First-principles data

formula  space group  system  measured  functional  remark  E_f [eV atom⁻¹]
Bi2Sb2SeTe5  Pm, No. 6  -  -  LDA  -  -0.17
Li2ClF  P4/mmm  -  -  PBEsol+D3(BJ)  -  -2.45
BaTiTe3  P63/mmc  -  -  LAK  doubtful: it includes the strain energy of another functional's geometry  -1.09
ScIn2Al3N6  P3m1, No. 156  -  -  MACE-MPA-0 (machine-learned potential)  -  -0.90
TiNbSi4  P21/m  -  -  r2SCAN  -  -0.47
TiTaNbAl9  Cm, No. 8  -  -  r2SCAN+rVV10  doubtful: it includes the strain energy of another functional's geometry  -0.43
Li3As  Fm-3m, No. 225  -  Li3As (P63/mmc): formation enthalpy -340 kJ/mol  vdW-DF  doubtful: it includes the strain energy of another functional's geometry  -0.73
PbCdSnTe3  P3m1, No. 156  -  -  AM05  doubtful: it includes the strain energy of another functional's geometry  -0.31
Cd3Mg5S5Se3  Cm, No. 8  -  -  PBE  -  -1.08
FeNiB2  P2_1/m, No. 11  -  -  PBEsol  -  -0.42
InGaAl2As2Sb2  Fmm2, No. 42  -  -  PBEsol  -  -0.19
In2GaAl3P6  P31m, No. 157  -  -  WC  doubtful: it includes the strain energy of another functional's geometry  -0.41
Nb3W3C5  Cm, No. 8  -  -  LDA  doubtful: it includes the strain energy of another functional's geometry  -0.31
In4AsSb3  Amm2, No. 38  -  -  PET-OMat-S+D3(BJ) (machine-learned potential)  -  -0.05
Pt6CoNiSi8  Cm, No. 8  -  -  PET-OMat-S (machine-learned potential)  -  -0.63
Na2Zn2AsSb  P4mm, No. 99  -  -  SevenNet-0 (machine-learned potential)  -  -0.37
HfSSe  P3m1, No. 156  2D sheet, 1 ML  -  PBE+D3(BJ)  -  -1.42
TiAl3-type TaPd3  -  -  formation enthalpy -144.4 kJ/mol (direct synthesis calorimetry at 1473 K)  LDA  doubtful: it includes the strain energy of another functional's geometry  -0.49
Sb3GaSe3STe2  Cm  -  -  SevenNet-0 (machine-learned potential)  doubtful: it includes the strain energy of another functional's geometry  -0.24
ZnTiO3  C2/m, No. 12  -  ZnTiO3 (R-3): formation enthalpy -309.1 kcal/mol (298 K)  r2SCAN+D3(BJ)  -  -2.61
Al6As2PSb3  Cm  -  -  PBEsol  doubtful: it includes the strain energy of another functional's geometry  -0.25
CrCoS2Br2  -  2D sheet  -  PBEsol  doubtful: it includes the strain energy of another functional's geometry  -0.63
Ba2Sb  I4/mmm, No. 139  -  -  LDA  doubtful: it includes the strain energy of another functional's geometry  -0.95
geikielite (MgTiO3)  R-3, No. 148  -  formation enthalpy -1573.6 kJ/mol  PBE  -  -2.95
BaSrNb2O6  Fm-3m, No. 225  -  -  SevenNet-l3i5 (machine-learned potential)  -  -2.76
SrZn2AsSb  P3m1, No. 156  -  -  MACE-MPA-0 (machine-learned potential)  -  -0.56
WMoSe3Te  C2/m  -  -  PBE  doubtful: it includes the strain energy of another functional's geometry  -0.44
Bi5Sb3  R3m, No. 160  -  -  PET-OMAD-S (machine-learned potential)  -  0.00
wurtzite AlN  P63mc  -  formation enthalpy -318.4 kJ/mol (wurtzite, 300 K)  PET-OMat-S (machine-learned potential)  -  -1.47
MoSTe  R3m, No. 160  -  -  PBE+D3(BJ)  -  -0.60
Na4TeO5  P-1, No. 2  -  -  PBEsol  doubtful: it includes the strain energy of another functional's geometry  -1.60
In4Ga4As4Bi3Sb  R3m, No. 160  -  -  r2SCAN+D3(BJ)-ATM  -  -0.21